DFT results

[HSE06 hybrid DFT] Hf2N2Te [I4/mmm, no. 139]: theoretical smallest direct band-gap energy E_g,dir = 1.86 eV
[r2SCAN meta-GGA] TiTaZn [P4/nmm, no. 129]: E_f = -0.1 eV/atom
[r²SCAN+rVV10] Tl2AgBSe4 [Cm, no. 8]: crystallographic density D_x = 6.36 g/cc, formation energy with respect to competing phases = 95 meV per atom, atomization energy per atom = 3.32 eV/atom
[a test of r²SCAN's magnetic order (no splitting calculated)] RbRuTeO6 [Imma, no. 74]: mean AM spin splitting at the HSE06 level = 0.000 eV
[r²SCAN+U] BaFe2O4 [R3]: crystallographic density D_x = 4.20 g/cc, formation energy with respect to competing phases = 95 meV per atom [experiment: BaFe2O4 (hexagonal, P63/mmc): density = 4.78 g/cm³ (298 K, X-ray)]
[r²SCAN+rVV10] NaBaAu2Sb2 [P-3m1]: atomic volume = 27 Å³/atom
[r2SCAN meta-GGA] FeRhAs [Pnma]: crystallographic density D_x = 9.01 g/cc, formation energy with respect to competing phases = 187 meV per atom, density of states at the Fermi level = 0.52 per eV per atom
[r²SCAN+rVV10] hexagonal La2O3 [P-3m1]: bulk elastic modulus = 125 GPa [experiment: bulk modulus = 113 GPa (powder, high-pressure equation of state)]
[DFT (PBE)] Cs5MnSe4 [I-4]: largest atomic magnetic moment = 3.55 μ_B, magnetization = 0.11 T, magnitude of the spin polarization at the Fermi level = 100 %, FM stabilisation energy against the most favourable competing order = 11 meV per magnetic atom
[DFT (PBE)] SmPt2Al3 [P6/mmm, no. 191]: E_f = -1.0 eV/atom
[DFT (PBE)] Cs5GdS4 [P42/nmc, no. 137]: E_f = -1.3 eV/atom
[r2SCAN meta-GGA] Hf4FeP [P4/mcc]: largest atomic magnetic moment = 1.98 μ_B, magnetization = 0.09 T, magnitude of the spin polarization at the Fermi level = 8 %, FM stabilisation energy against the most favourable competing order = 13 meV per magnetic atom
[r²SCAN+rVV10] ordered SnSe0.5S0.5 [P21/m, no. 11]: E_f = -0.5 eV/atom
[r²SCAN+rVV10] ZnSi3C2N2 [P-4m2, no. 115]: magnetic moment = 0.0 Bohr magnetons per atom
[an independent-particle absorption spectrum (r²SCAN+rVV10, shifted to G0W0's gap)] magnesium scandium selenide spinel, gap: G0W0, wavelength: 480, thickness: 500: theoretical optical absorption edge minus bandgap = 0.33 eV, refractive index at 480 nm = 2.69, optical anisotropy Δn (480 nm) = 0.000
[r2SCAN meta-GGA] LiLa2RhO6 [P21/c]: magnetic moment = 0.2 Bohr magnetons per atom
[r2SCAN meta-GGA] CuZnMnO4 [Imma, no. 74]: theoretical smallest direct band-gap energy E_g,dir = 1.13 eV
[r²SCAN+D4] 2H-tungsten ditelluride [P63/mmc, no. 194]: theoretical electronic band gap = 1.0 eV [experiment: WTe2 (1T', 6-layer polytype): band gap = 0.06 eV (quantum spin Hall monolayer on bilayer graphene/6H-SiC, ARPES)]
[r2SCAN meta-GGA] Ni3IrGe3Sb [Pm, no. 6]: bulk elastic modulus = 142 GPa
[DFT (PBE)] molybdenum disilicide (MoSi2) [C222, no. 21]: E_f = -0.5 eV/atom [experiment: MoSi2 (I4/mmm): formation enthalpy = -137 kJ/mol (give or take 0.016, at 298 K, by combustion calorimetry)]
[DFT (PBE)] Ru2TaSn [Fm-3m, no. 225]: E_f = -0.2 eV/atom
[HSE06 hybrid DFT] Li2HgHfF8 [I-4, no. 82]: theoretical electronic band gap = 6.1 eV
[DFT (PBE)] Gd3CrS6 [C2/m, no. 12]: atomic volume = 21 Å³/atom
[r²SCAN+rVV10] ordered Cs0.5Rb1.5O [P-4m2, no. 115]: atomic volume = 26 Å³/atom